{"formula": "FeCo3PdNi3", "sg": "P-4m2", "xc": "DFT-PBEsol", "volume [Å³ per atom]": 11.0}
{"formula": "SnZnPAs", "sg": "I2_12_12_1, #24", "case": "(001) plane strained biaxially by -2%", "xc": "PET-MAD-S 1.6 (machine-learned potential)", "volume [Å³ per atom]": 23.5}
{"formula": "Fe3MgK4F12", "sg": "Cmmm, #65", "xc": "PBE+U", "volume [Å³ per atom]": 14.4}
{"formula": "Mg3SeTe2", "sg": "P3m1, #156", "xc": "DFT-r2SCAN", "volume [Å³ per atom]": 31.2}
{"formula": "ordered Ga0.5In0.5P0.5Sb0.5", "sg": "C2/m, #12", "xc": "DFT-PBEsol", "volume [Å³ per atom]": 21.3}
{"formula": "Ti2LaNaO6", "sg": "I-42m, #121", "xc": "rev-vdW-DF2", "volume [Å³ per atom]": 11.6}
{"formula": "SiC", "sg": "C2/m, #12", "xc": "PET-OMat-S (machine-learned potential)", "volume [Å³ per atom]": 11.0, "observed": "SiC (R3m): volume = 10.35 Å³/atom (diffraction)"}
{"formula": "NiPtCoMn", "sg": "Pmmm, #47", "xc": "DFT (LDA)", "remark": "doubtful", "volume [Å³ per atom]": 11.5}
{"formula": "TiRb2F6", "sg": "P-3m1, #164", "xc": "DFT-PBE", "volume [Å³ per atom]": 17.3}
{"formula": "ordered SnS0.5Se0.5", "sg": "Pmm2, #25", "case": "-1.5% [010] uniaxial strain", "xc": "PET-OMat-S (machine-learned potential)", "volume [Å³ per atom]": 26.4}
{"formula": "Hg3Cd3BeS7", "sg": "R3m, #160", "xc": "DFT-PBE", "volume [Å³ per atom]": 25.1}
{"formula": "Pb4C3Ge", "sg": "P-43m, #215", "xc": "MACE-MPA-0 (machine-learned potential)", "volume [Å³ per atom]": 22.1}
{"formula": "HfSiC2", "sg": "P6_3mc, #186", "xc": "PET-OMat-S (machine-learned potential)", "volume [Å³ per atom]": 13.4}
{"formula": "fluorite-type Al2Pt", "xc": "DFT-PBE", "volume [Å³ per atom]": 17.8, "observed": "volume = 17.20 Å³/atom (diffraction)"}
{"formula": "half-Heusler BiPtDy", "case": "(001) plane strained biaxially by -0.75%", "xc": "PET-OMat-S (machine-learned potential)", "volume [Å³ per atom]": 25.3}
{"formula": "wurtzite CdTe", "xc": "MACE-MPA-0 (machine-learned potential)", "volume [Å³ per atom]": 36.9, "observed": "CdTe (F-43m): volume = 34.01 Å³/atom (diffraction)"}